{"compound": "CrZnSn2O6", "space_group": "R3, No. 146", "method": "PBEsol", "density of states within about 0.2 eV of the Fermi energy [states/eV per atom]": 0.265, "Hill shear modulus [GPa]": 58.59, "isotropic Young's modulus in the Voigt–Reuss–Hill (VRH) scheme [GPa]": 154.2, "C11 [GPa]": 268.3, "C12 [GPa]": 140.9, "C13 [GPa]": 91.90}
{"compound": "SrNiSn2Si", "space_group": "I4mm", "method": "HSE06", "density of states within about 0.2 eV of the Fermi energy [states/eV per atom]": 0.248, "Hill shear modulus [GPa]": 43.38, "isotropic Young's modulus in the Voigt–Reuss–Hill (VRH) scheme [GPa]": 108.8, "C11 [GPa]": 127.4, "C12 [GPa]": 43.78, "C13 [GPa]": 48.62}
{"compound": "ordered HfSiTe0.5Se0.5", "space_group": "P4mm, No. 99", "method": "sX-LDA", "density of states within about 0.2 eV of the Fermi energy [states/eV per atom]": 0.077}
{"compound": "ScPd2Zn2", "space_group": "P-3m1", "method": "r2SCAN", "density of states within about 0.2 eV of the Fermi energy [states/eV per atom]": 0.489, "direction-averaged Drude plasma frequency [eV]": 5.389, "Drude ħω_p (ab-plane component) [eV]": 5.292, "ħω_p,c [eV]": 5.579, "bulk resistivity × MFP, directional mean [10⁻¹⁶ Ω m²]": 11.12, "ρλ perpendicular to the c-axis [10⁻¹⁶ Ω m²]": 11.66}
{"compound": "Nb4Ti3Mo2", "space_group": "P-3m1", "method": "r2SCAN", "density of states within about 0.2 eV of the Fermi energy [states/eV per atom]": 1.331}
{"compound": "BaCaMg", "space_group": "I4mm", "system": "-1% biaxial strain in the (110) plane", "method": "LDA", "density of states within about 0.2 eV of the Fermi energy [states/eV per atom]": 1.069, "mean Fermi velocity ⟨vF⟩ [10⁵ m/s]": 3.234, "energy relative to the unstrained structure [meV per atom]": 1.080, "half-trace of the in-plane stress tensor (compression negative) [GPa]": -0.474}
{"compound": "Y2C", "space_group": "P-3m1", "method": "r²SCAN-L", "density of states within about 0.2 eV of the Fermi energy [states/eV per atom]": 0.920, "mean Fermi velocity ⟨vF⟩ [10⁵ m/s]": 2.112}
{"compound": "Zr4CdGa", "space_group": "I422, No. 97", "system": "uniaxially strained by +2% along [110], zero transverse strain", "method": "rev-vdW-DF2", "density of states within about 0.2 eV of the Fermi energy [states/eV per atom]": 1.139}
{"compound": "TiNb2Si2C5", "space_group": "R3m, No. 160", "method": "HSE06", "density of states within about 0.2 eV of the Fermi energy [states/eV per atom]": 0.280}
{"compound": "ScPd4AlGa2", "space_group": "P4/mmm, No. 123", "method": "r²SCAN+D3(BJ)-ATM", "density of states within about 0.2 eV of the Fermi energy [states/eV per atom]": 0.404}
{"compound": "GaAl3N3Sb", "space_group": "Cm, No. 8", "method": "TM", "remark": "doubtful", "density of states within about 0.2 eV of the Fermi energy [states/eV per atom]": 0.351}
{"compound": "ZrNbV4", "space_group": "F-43m, No. 216", "method": "PBEsol", "density of states within about 0.2 eV of the Fermi energy [states/eV per atom]": 1.685, "Hill shear modulus [GPa]": 16.02, "isotropic Young's modulus in the Voigt–Reuss–Hill (VRH) scheme [GPa]": 46.63, "C11 [GPa]": 196.2, "C12 [GPa]": 163.4, "C44 [GPa]": 15.75}
{"compound": "In3NAs2", "space_group": "P3m1, No. 156", "system": "+1.5% strain applied along the [0001] axis", "method": "v2-sregTM", "density of states within about 0.2 eV of the Fermi energy [states/eV per atom]": 0.132}
{"compound": "V2MoIr", "space_group": "P4/mmm, No. 123", "method": "HSE06", "density of states within about 0.2 eV of the Fermi energy [states/eV per atom]": 0.852, "mean Fermi velocity ⟨vF⟩ [10⁵ m/s]": 3.729}
{"compound": "PbTe2", "space_group": "I4/mcm", "system": "+2.25% shear strain between [110] and [001]", "method": "PBEsol", "density of states within about 0.2 eV of the Fermi energy [states/eV per atom]": 0.170, "energy relative to the unstrained structure [meV per atom]": 1.201, "shear stress σs [GPa]": 0.528}
{"compound": "CdO", "space_group": "Pm-3m", "method": "r²SCAN+D3(BJ)", "density of states within about 0.2 eV of the Fermi energy [states/eV per atom]": 0.265, "mean Fermi velocity ⟨vF⟩ [10⁵ m/s]": 1.475, "E − E_rocksalt [meV per atom]": 406.8}
{"compound": "CuAl3", "space_group": "C2/c", "method": "HSE06", "density of states within about 0.2 eV of the Fermi energy [states/eV per atom]": 0.298}
{"compound": "Y2GaSi2", "space_group": "Immm", "method": "r²SCAN+D3(BJ)-ATM", "density of states within about 0.2 eV of the Fermi energy [states/eV per atom]": 0.453}
{"compound": "CdSn3O4", "space_group": "Amm2", "system": "+2% biaxial strain in the (001) plane, other dimensions held", "method": "r²SCAN+rVV10", "density of states within about 0.2 eV of the Fermi energy [states/eV per atom]": 0.030}
{"compound": "WGe", "space_group": "P213, No. 198", "method": "BEEF-vdW", "density of states within about 0.2 eV of the Fermi energy [states/eV per atom]": 0.645}
{"compound": "VW3", "space_group": "Immm", "method": "PBEsol", "density of states within about 0.2 eV of the Fermi energy [states/eV per atom]": 0.419, "mean Fermi velocity ⟨vF⟩ [10⁵ m/s]": 7.052, "Hill shear modulus [GPa]": 130.8, "isotropic Young's modulus in the Voigt–Reuss–Hill (VRH) scheme [GPa]": 341.7, "direction-averaged Drude plasma frequency [eV]": 6.787, "bulk resistivity × MFP, directional mean [10⁻¹⁶ Ω m²]": 9.327}
{"compound": "MgFeNi2C", "space_group": "P4/mmm, No. 123", "system": "uniaxially strained by -1.5% along [100], zero transverse strain", "method": "LDA", "density of states within about 0.2 eV of the Fermi energy [states/eV per atom]": 0.580, "maximum spin magnetic moment on a single atom [μ_B]": 0.000}
{"compound": "Zr4TiCu", "space_group": "P4/mmm, No. 123", "method": "HSE06", "density of states within about 0.2 eV of the Fermi energy [states/eV per atom]": 0.862}
{"compound": "BaZnIn3", "space_group": "I-4m2, No. 119", "method": "LDA", "density of states within about 0.2 eV of the Fermi energy [states/eV per atom]": 0.371}
{"compound": "Au2Si", "space_group": "Fm-3m", "method": "PBEsol", "density of states within about 0.2 eV of the Fermi energy [states/eV per atom]": 0.360, "mean Fermi velocity ⟨vF⟩ [10⁵ m/s]": 11.62}
{"compound": "HfRuVN3", "space_group": "Imm2", "system": "on the lattice of HfTiVN3", "method": "PBEsol", "density of states within about 0.2 eV of the Fermi energy [states/eV per atom]": 0.598, "spin polarisation of the electronic states near the Fermi level [%]": 59.78, "maximum spin magnetic moment on a single atom [μ_B]": 0.803}
{"compound": "CuAl", "space_group": "Cmme", "method": "rVV10", "remark": "doubtful", "density of states within about 0.2 eV of the Fermi energy [states/eV per atom]": 0.273}
{"compound": "Ta2VC", "space_group": "P63/mmc, No. 194", "method": "SCAN+rVV10", "density of states within about 0.2 eV of the Fermi energy [states/eV per atom]": 0.999}
{"compound": "AlB2-type CrB2", "space_group": "P6/mmm", "system": "+1.5% shear strain between [1-100] and [11-20]", "measured": "unstrained CrB2 (hexagonal C32 (AlB2-type), P6/mmm): ordered moment = 0.5 μB (single crystal, for Cr, neutron scattering)", "method": "HSE06", "density of states within about 0.2 eV of the Fermi energy [states/eV per atom]": 0.172, "spin polarisation of the electronic states near the Fermi level [%]": 6.92, "maximum spin magnetic moment on a single atom [μ_B]": 2.473, "energy relative to the unstrained structure [meV per atom]": 1.560, "shear stress σs [GPa]": 4.164}
{"compound": "A15 Ti3Ir", "method": "HSE06", "density of states within about 0.2 eV of the Fermi energy [states/eV per atom]": 0.834}
{"compound": "NbMo2Si6", "space_group": "C222, No. 21", "system": "-2% biaxial strain parallel to (001)", "method": "rMS-RPBEl", "density of states within about 0.2 eV of the Fermi energy [states/eV per atom]": 0.291}
{"compound": "ordered LaCuGe0.5Si0.5", "space_group": "P4mm, No. 99", "method": "PBEsol", "density of states within about 0.2 eV of the Fermi energy [states/eV per atom]": 0.643, "Hill shear modulus [GPa]": 35.85, "isotropic Young's modulus in the Voigt–Reuss–Hill (VRH) scheme [GPa]": 91.07, "C11 [GPa]": 121.3, "C12 [GPa]": 25.73, "C13 [GPa]": 48.43}